DFT results

We ran GGA-PBEsol on Ag3La2Ba (space group P4/mmm, No. 123) and found that its cell volume per atom is 28 Å³/atom.

We ran HSE on Ba2RuSnO6 (space group P4/mmm) (remark: doubtful) and found that its cell volume per atom is 13 Å³/atom.

We ran HISS on Mg5PdIn (space group P4/mmm) and found that its cell volume per atom is 21 Å³/atom.

We ran GGA-PBEsol on FeCu4S4 (space group I-42m) (+3% uniaxial strain along [001]) and found that its cell volume per atom is 16 Å³/atom.

We ran GGA-PBEsol on Ta5WC6 (space group C222, No. 21) and found that its cell volume per atom is 14 Å³/atom.

When AuSbS3 (space group Cmc2_1, No. 36) is calculated with rVV10, the cell volume per atom is 25 Å³/atom.

When SnGe2N4 (space group Imma) is calculated with PET-OMat-S (machine-learned potential), the cell volume per atom is 11 Å³/atom.

We ran PET-OMAD-S (machine-learned potential) on Zn2IrSc (space group I4/mmm, No. 139) and found that its cell volume per atom is 15 Å³/atom.

We ran PET-OMAD-S+D3(BJ) (machine-learned potential) on H2SO4 (space group C2/c) and found that its cell volume per atom is 11 Å³/atom. In experiments on it, the volume is 11.15 Å³/atom (diffraction).

We ran r²SCAN on BiCa4Te2Br (space group I4/mmm, No. 139) (under an applied pressure of 2 GPa) and found that its cell volume per atom is 31 Å³/atom.

We ran HSE on RuNb2 (space group P-3m1, No. 164) (under an applied pressure of 4 GPa) and found that its cell volume per atom is 16 Å³/atom.

When L12 NiAu3 is calculated with SOGGA, the cell volume per atom is 15 Å³/atom.

We ran optB88-vdW on Hf3Te5Se (space group R3) and found that its cell volume per atom is 31 Å³/atom.

When Sc6TaNbO2 (space group Fm-3m) is calculated with r²SCAN+rVV10, the cell volume per atom is 17 Å³/atom.

We ran r²SCANh on Ra2Rb2S3 (space group C2/m, No. 12) and found that its cell volume per atom is 43 Å³/atom.

We ran MACE-MPA-0 (machine-learned potential) on ZrKCs2OH5 (space group I4mm, No. 107) (uniaxially strained by -0.5% along [100]) and found that its cell volume per atom is 21 Å³/atom.